r²SCAN+rVV10 run on Cs2CuP (Cmcm) finished: bulk elastic modulus = 22 GPa
r2SCAN run on Ti2CoRh (P4/mmm) finished: bulk elastic modulus = 184 GPa
r2SCAN run on ScCuGa5 (P4/mmm) finished: bulk elastic modulus = 86 GPa
r2SCAN run on MgHfZr2 (P4/mmm) finished: bulk elastic modulus = 76 GPa
r2SCAN run on Cs3Li2GaMo4O16 (I-42d) finished: bulk elastic modulus = 23 GPa
r2SCAN run on Np2Tc3Si4 (P2_1/c) finished: bulk elastic modulus = 147 GPa
r2SCAN run on LaIrSbO6 (P312) finished: bulk elastic modulus = 147 GPa
r2SCAN run on Hf2Ti4In2N (I4/mmm) finished: bulk elastic modulus = 123 GPa
r2SCAN run on Ca2InAlS5 (Cmc2_1) finished: bulk elastic modulus = 49 GPa
r²SCAN+rVV10 run on ThCl4 (I41/a) finished: bulk elastic modulus = 31 GPa
r2SCAN run on Ca6AuZn (I4/mmm) finished: bulk elastic modulus = 26 GPa
r2SCAN run on IrPt2Sn4 (R-3m) finished: bulk elastic modulus = 130 GPa
r2SCAN run on ScFe4B2 (Cmmm) finished: bulk elastic modulus = 166 GPa
r2SCAN run on ZnGa2Se4 (P-42m) finished: bulk elastic modulus = 50 GPa; vs expt.: ZnGa2Se4 (defect stannite, I-42m): bulk modulus = 47 GPa (powder, 300 K, high-pressure X-ray diffraction)
r2SCAN run on SrCa2WO6 (R3) finished: bulk elastic modulus = 111 GPa
r2SCAN run on YCu2As2 (P-3m1) finished: bulk elastic modulus = 96 GPa
r2SCAN run on PdTeS (C2/m) finished: bulk elastic modulus = 48 GPa
r²SCAN+U run on CsCoF3 (C2/m) finished: bulk elastic modulus = 48 GPa
r2SCAN run on Ge2ON2 (Cmc2_1) finished: bulk elastic modulus = 85 GPa
r2SCAN run on KTl(HF2)2 (I422) finished: bulk elastic modulus = 32 GPa
r2SCAN run on BaTiNiP2 (I-4m2) finished: bulk elastic modulus = 76 GPa
r²SCAN+rVV10 run on InAlSb2 (P-4m2) finished: bulk elastic modulus = 52 GPa
r2SCAN run on Ca2MgPd2 (C2/c) finished: bulk elastic modulus = 56 GPa
r²SCAN+rVV10 run on C11H11NO5Zn (P-1) finished: bulk elastic modulus = 17 GPa
r²SCAN+rVV10 run on Y3GaTe6 (Cmc2_1) finished: bulk elastic modulus = 45 GPa
r2SCAN run on Mg2TaN3 (Cmc2_1) finished: bulk elastic modulus = 130 GPa
r²SCAN+rVV10 run on La2CoZnSb (P4/mmm) finished: bulk elastic modulus = 69 GPa
r2SCAN run on LaGaSi (Pmma) finished: bulk elastic modulus = 80 GPa
r2SCAN run on HfNbGa2 (Amm2) finished: bulk elastic modulus = 149 GPa
r2SCAN run on La2RhIr (Amm2) finished: bulk elastic modulus = 87 GPa
r²SCAN+U run on MnIrO4 (I41md) finished: bulk elastic modulus = 184 GPa
r2SCAN run on CaPd4In8 (I4/mmm) finished: bulk elastic modulus = 89 GPa